DFT results

Q: What does r2SCAN give for InTa2Ti2 (I4/mmm)?
A: The formation energy from the elements is -0.15 eV per atom.

Q: What does r2SCAN+rVV10 give for C14 Zn2Mg?
A: The mass per unit volume is 5.42 g/cm^3, the E_coh per atom is 1.88 eV per atom and the density of states at the Fermi level is 0.211 per eV per atom.
When Zn2Mg (η', distorted Ni2In (B8_2) type, P21/m) is measured, the density is 4.34 g/cm³ (density from lattice constants, precipitate in Al-Zn-Mg alloy, electron diffraction).

Task: estimate the r2SCAN+rVV10 result for Sc5GeTe4(01-12) surface (R-3m).
Answer: E_surf 0.91 J m-2

Task: estimate the r2SCAN result for the (012) surface of HfNb2Re (Immm).
Answer: E_surf 2.80 J m-2

Task: estimate the r2SCAN+rVV10 result for BeMg3Se4 (I-42m).
Answer: net spin moment 0.00 μB per atom

Q: What does r2SCAN, against HSE06's band edges give for interstitial C in wurtzite CdSe (P63mc)?
A: The depth of the donor charge transition level from the CBM is 0.28 eV and the min(E_T − E_V, E_C − E_T) for the deepest defect level is 0.38 eV.

Q: What does the study of a defect (r2SCAN, against HSE06's band edges, with one trapped carrier's self-interaction removed) give for a Li-for-Zn substitution (Li_{Zn}) in SnZn2SiN4 (Pmn21)?
A: The dopant formation energy at mid-gap is 1.27 eV.

Q: What does HSE06, as a correction to r2SCAN+rVV10 give for Ir4Si5(112) surface (P-4c2) (remark: the crystal distorts in a learned potential)?
A: The HSE06 ionisation potential (IP) for the lowest-energy facet is 4.54 eV and the HSE06 electron affinity is 3.85 eV.

Q: What does r2SCAN give for Y4CO3 (P2/c)?
A: The shear elastic modulus is 100 GPa and the E-modulus is 245 GPa.

Q: What does r2SCAN+rVV10 give for In2S3 (I41md)?
A: The atomic volume is 29.8 Å³/atom.
When In2S3 (R-3c) is measured, the volume is 21.83 Å³/atom (diffraction).

Q: What does PET-MAD, by classical dynamics give for cubic double perovskite AlSr2SbO6 (temperature: 1600)?
A: The mean linear thermal expansion coefficient from 300 to 1600 K by molecular dynamics with a universal interatomic potential is 13.4 10⁻⁶/K.

Q: What does HSE06 give for V4Ga2O9 (P-3c1)?
A: The theoretical E_g is 2.32 eV.

Task: estimate the r2SCAN+rVV10 result for HfNa2Se3 (C2/m).
Answer: B_0 43 GPa

Q: What does r2SCAN+rVV10 give for Ti2AuPb27O33 (P1) (remark: the magnetic order is undecided)?
A: The net spin moment is 0.02 μB per atom.

Task: estimate the r2SCAN result for GeMoO2(0001) surface (R-3m).
Answer: E_surf 0.76 J m-2

Q: What does r2SCAN give for ULiO3 (R3c)?
A: The mass per unit volume is 7.62 g/cm^3, the formation energy ΔE_cp relative to the most competing phases is -33 meV per atom and the E_coh per atom is 6.30 eV per atom.

Task: estimate the r2SCANh result for Pb25Ti7O40 (P1) (no spin).
Answer: atomic volume 18.2 Å³/atom

Task: estimate the r2SCAN+U result for WRb2F6 (P-3m1) (remark: the magnetic order is undecided).
Answer: maximum local magnetic moment 0.95 μ_B, saturation magnetisation μ_0M_s 0.15 T and min(E_non-FM) − E_FM 0.0 meV per magnetic atom

Q: What does r2SCAN give for Mg3TeO6(11-20) surface (R-3)?
A: The E_surf is 1.34 J m-2.

Task: estimate the HSE06 result for alpha-LiFeO2-type InLiO2.
Answer: theoretical minimum direct band gap 4.11 eV

Task: estimate the r2SCAN result for Dy2Tm3S6 (C2/m).
Answer: atomic volume 22.0 Å³/atom

Task: estimate the r2SCAN result for the (11-21) surface of SrPt3Al2 (P6/mmm).
Answer: E_surf 1.38 J m-2

Task: estimate the r2SCAN result for Cd2Si2As3P(30-1) surface (C2).
Answer: E_surf 0.69 J m-2

Task: estimate the r2SCAN result for SrO3 (Aea2).
Answer: mass per unit volume 3.95 g/cm^3, formation energy ΔE_cp relative to the most competing phases 65 meV per atom and E_coh per atom 4.06 eV per atom